| Formula | Space group | Method | Remark | Result | experiment |
|---|---|---|---|---|---|
| hexagonal FeGe | - | HSE06 | - | total magnetic moment per atom 1.36 μB/atom | FeGe (cubic B20, P213): saturation moment per atom = 0.5 μB |
| tetragonal LaAuSb2 | P4/nmm, no. 129 | HSE06 | - | formation energy from the elements -0.89 eV atom⁻¹ | - |
| corundum-type Mg4Ta2O9 | P-3c1 | PBEsol, harmonic, on the crystal relaxed again in that | without LO-TO splitting | maximum zone-center phonon frequency (no LO-TO splitting) 801 cm^-1 | highest zone-centre phonon = 823 cm⁻¹ (powder, 84 K, Raman scattering) |
| B1 BaSe | - | PBE | - | volume 36.9 Å³ per atom | volume = 35.94 Å³/atom (diffraction) |